We ran GW (G0W0@r2SCAN) on Ag$_{2}$GeSTe$_{2}$ (space group Cmc2$_{1}$, #36) and found that its calculated bandgap energy is 0.69 eV. When Co$_{4}$Si (space group I4/m, #87) is calculated with PBEsol+DMFT, the calculated bandgap energy is 0.00 eV. When MgPd$_{3}$Cu$_{2}$ (space group P$\bar{3}$m1, #164) is calculated with r²SCAN, the calculated bandgap energy is 0.00 eV. We ran HSE on ordered NbMo$_{2.5}$W$_{2.5}$ (space group P2/m, #10) (1 + 1 superlattice) and found that its calculated bandgap energy is 0.00 eV. We ran MN15 on PbSnTeSe (space group Pm, #6) (1 + 1 superlattice) and found that its calculated bandgap energy is 1.80 eV. When GeSc$_{2}$S$_{2}$Te$_{2}$ (space group Imm2, #44) is calculated with HSEsol, the calculated bandgap energy is 0.29 eV. When PZO (space group Amm2, #38) is calculated with HSE06@PBE, the calculated bandgap energy is 3.67 eV. We ran HSE on CsCl-type ruthenium monosilicide and found that its calculated bandgap energy is 0.00 eV. Measurements on RuSi (P213) find a band gap of 0.26 eV (electrical transport). When Ba$_{2}$Cd (space group I4/mmm, #139) is calculated with GGA-PBEsol, the calculated bandgap energy is 0.00 eV. When SrZrAs$_{2}$ (space group P6$_{3}$/mmc, #194) is calculated with HSE, the calculated bandgap energy is 0.00 eV. When LaMnGa (space group P4/nmm, #129) is calculated with MVS, the calculated bandgap energy is 0.00 eV. When RhAuIn$_{4}$ (space group P4/mmm, #123) is calculated with LDA, the calculated bandgap energy is 0.00 eV. When Cu3Au-type NbIr$_{3}$ is calculated with LAK, the calculated bandgap energy is 0.00 eV. When Ta$_{5}$Cu (space group P4/mmm, #123) is calculated with HSE, the calculated bandgap energy is 0.00 eV. When TiCo$_{2}$Cu (space group P4/mmm, #123) is calculated with LDA, the calculated bandgap energy is 0.00 eV. We ran HSE on Bi$_{2}$TaVO$_{8}$ (space group P2/c, #13) (2 + 2 superlattice) and found that its calculated bandgap energy is 3.90 eV. When Cu$_{2}$AlGaO$_{4}$ (space group P2/c, #13) (2 + 2 superlattice) is calculated with HSE, the calculated bandgap energy is 2.95 eV. Measurements on CuAl0.5Ga0.5O2 (alloy, R-3m) find a band gap of 2.84 eV (optical absorption). We ran SCAN+rVV10 on a sheet of PbAt2 (two layers, parallel, At over Pb) and found that its calculated bandgap energy is 2.04 eV. When ZnIn$_{2}$GeAs$_{4}$ (space group I$\bar{4}$2m, #121) is calculated with CAM-B3LYP, the calculated bandgap energy is 2.68 eV. We ran OFR2 on SrCaAu$_{2}$Bi$_{2}$ (space group P3m1, #156) (1 + 1 superlattice) and found that its calculated bandgap energy is 0.00 eV. We ran mTASK on herzenbergite (tin(II) sulfide) and found that its calculated bandgap energy is 1.58 eV. Experiment gives it a band gap of 1.1 eV (herzenbergite, indirect). When RhSbS (space group P2$_{1}$3, #198) is calculated with rev-vdW-DF2, the calculated bandgap energy is 0.94 eV. We ran MS-B86bl on TiPt$_{2}$Se$_{3}$S$_{3}$ (space group R3, #146) (1 + 1 superlattice) and found that its calculated bandgap energy is 1.12 eV. We ran HISS on CaLaCu$_{2}$Ge$_{4}$ (space group Amm2, #38) and found that its calculated bandgap energy is 0.00 eV. We ran optPBE-vdW on HfI2Cl (space group Ama2) and found that its calculated bandgap energy is 0.00 eV. When PdCd$_{2}$Cu$_{2}$Au$_{2}$ (space group Pm, #6) (2 + 2 superlattice) is calculated with TASK, the calculated bandgap energy is 0.00 eV. When SrPtSnSiGe (space group P4mm, #99) (2 + 2 superlattice) is calculated with HSEsol, the calculated bandgap energy is 0.00 eV. When RuPS (space group P21/c) is calculated with HSEsol, the calculated bandgap energy is 1.31 eV. We ran r²SCAN on Ta$_{2}$NiRh (space group Pmm2, #25) (3 + 3 superlattice) and found that its calculated bandgap energy is 0.00 eV. When Cs2Au2TeSe (space group C2/m) (2 + 2 superlattice) is calculated with DD-RSH-CAM, the calculated bandgap energy is 3.13 eV. When AgScS$_{2}$ (space group I$\bar{4}$2d, #122) is calculated with HSE, the calculated bandgap energy is 2.87 eV. When Ta$_{4}$VW (space group Pmmm, #47) (2 + 2 superlattice) is calculated with HSE, the calculated bandgap energy is 0.00 eV.